{"formula": "ordered NiGe₀.₅Si₀.₅(010)", "sg": "P2₁/m", "case": "slab thickness = 8.5 Å", "xc": "DFT-PBE", "density of states within about 0.2 eV of the Fermi energy [states/eV per atom]": 0.420}
{"formula": "Fe3Si", "sg": "Fm-3m", "case": "(110) surface, 7.8 Å film", "xc": "DFT-PBE", "remark": "doubtful: it includes the strain energy of another functional's geometry", "surface energy γ [J/m^2]": 2.2}
{"formula": "ScAg₂", "case": "(100)-cut slab, approximately 7 Å thick, with Hg on the outermost Ag sites", "xc": "hybrid DFT (HSE06)", "remark": "doubtful: this k-mesh is coarse for a metal", "work function Φ [eV]": 3.9}
{"formula": "NaLiO", "sg": "Pnma", "xc": "DFT-PBEsol", "mass per unit volume [g/cm3]": 2.563, "mean nearest-neighbour distance [Å]": 2.119, "lattice constant a [Å]": 5.726, "lattice constant b [Å]": 3.348, "lattice constant c [Å]": 6.211, "average distance from Na to its 18 nearest neighbors [Å]": 2.710}
{"formula": "ordered Ga₀.₇₅Al₀.₂₅P₀.₅As₀.₅(010)", "sg": "Cm", "case": "slab thickness = 3.9 Å", "xc": "HSE06@PBE", "CBM depth below vacuum [eV]": 3.4}
{"formula": "Mo3WO12", "sg": "P1", "xc": "DFT-PBEsol", "remark": "doubtful", "ΔE_f [eV/atom]": -2.0}
{"formula": "YScSi₂O₇", "sg": "C2", "case": "Fe substitutional on Si, 1 in every 6 substituted", "xc": "DFT (LDA)", "computed maximum gap around the Fermi energy [eV]": 1.376, "computed HOMO-LUMO gap [eV]": 0.567}
{"formula": "KAuS", "sg": "Cmcm", "case": "P substituting for S, 1 in 8", "xc": "HSE06@PBE", "computed maximum gap around the Fermi energy [eV]": 1.399, "computed HOMO-LUMO gap [eV]": 1.158, "total spin moment per cell [μ_B]": 1, "largest local magnetic moment (spin contribution) [μ_B]": 0.221}
{"formula": "demicheleite-(Cl) (BiSCl)", "measured": "formation enthalpy -208 kJ/mol (give or take 0.023, at 298 K, from decomposition pressures)", "xc": "MACE-MPA-0+D3(BJ) (machine-learned potential)", "remark": "doubtful: it relaxed to a cell whose proportions differ from the given one's by over 8%", "ΔE_f [eV/atom]": -0.8}
{"formula": "Pb₂SO₅", "sg": "C2/m", "case": "In substitutional on Pb (5-fold site), doped with 12.5% indium", "xc": "DFT (LDA)", "computed maximum gap around the Fermi energy [eV]": 1.426, "computed HOMO-LUMO gap [eV]": 0.440}
{"formula": "4H-Ge(0001)", "case": "13.2 Å film with H-terminated surfaces", "xc": "DFT-PBEsol", "E_vac − E_VBM [eV]": 4.3}
{"formula": "TiPS₃", "sg": "R-3", "case": "2D form, layer count 1", "xc": "DFT (LDA)", "remark": "doubtful", "work function Φ [eV]": 4.3}
{"formula": "InGaSeTe", "sg": "Cm", "xc": "PET-OMat-S+D3(BJ) (machine-learned potential)", "frequency of the lowest Γ-point optical mode (negative values denote imaginary frequencies) [cm-1]": 35.24}
{"formula": "Li₄TaBiNb₂O₁₂", "sg": "R3", "xc": "DFT-PBE", "hole effective mass (harmonic mean over directions) [mₑ]": 2.465}
{"formula": "VWCN(11-20)", "sg": "R3m", "case": "slab thickness = 4.5 Å", "xc": "MACE-MPA-0 (machine-learned potential)", "surface energy γ [J/m^2]": 2.2}
{"formula": "TiMoCS", "sg": "P-6m2", "case": "P substitutional on S (next to 6 Mo), doped with 25% phosphorus", "xc": "RPBE", "density of states within about 0.4 eV of the Fermi energy [states/eV per atom]": 0.498}
{"formula": "Cs₂PdI₂F₄(100)", "sg": "C2/m", "case": "slab thickness = 17.7 Å", "xc": "DFT-PBE", "mean nearest-neighbour distance [Å]": 2.388, "separation of the film's two opposite outermost atomic planes [Å]": 16.36, "shortest interatomic distance d_min [Å]": 1.965}
{"formula": "B₂NAs(010)", "sg": "C2/m", "case": "slab thickness = 6.6 Å", "xc": "DFT (LDA)", "remark": "doubtful: it includes the strain energy of another functional's geometry", "surface energy γ [J/m^2]": 0.7}
{"formula": "InBi", "sg": "P4/nmm", "case": "Sn substitutional on Bi, doped with 25% tin", "xc": "PBE+SOC", "density of states within about 0.4 eV of the Fermi energy [states/eV per atom]": 0.449}
{"formula": "WVSe₄", "case": "2D form", "xc": "PW91", "remark": "doubtful: it includes the strain energy of another functional's geometry", "ΔE_f [eV/atom]": -0.6}
{"formula": "ordered Sn₀.₅Si₀.₅O₂(100)", "sg": "P-42₁m", "case": "slab thickness = 8.9 Å", "xc": "HSE06@PBE", "E_vac − E_VBM [eV]": 9.0}
{"formula": "ZnGeN₂(11-20)", "sg": "R3m", "case": "slab thickness = 8.1 Å", "xc": "hybrid DFT (HSE06)", "CBM depth below vacuum [eV]": 4.9}
{"formula": "In₃NP₂(11-20)", "sg": "P3m1", "case": "slab thickness = 7.9 Å", "xc": "PET-OMat-S (machine-learned potential)", "surface energy γ [J/m^2]": 0.5}
{"formula": "Zr₄H₇O", "sg": "P-43m", "case": "Hf substitutional on Zr, 1 in every 8 substituted", "xc": "DFT-PBEsol", "remark": "doubtful: it includes the strain energy of another functional's geometry", "substitution energy [eV]": 0.2}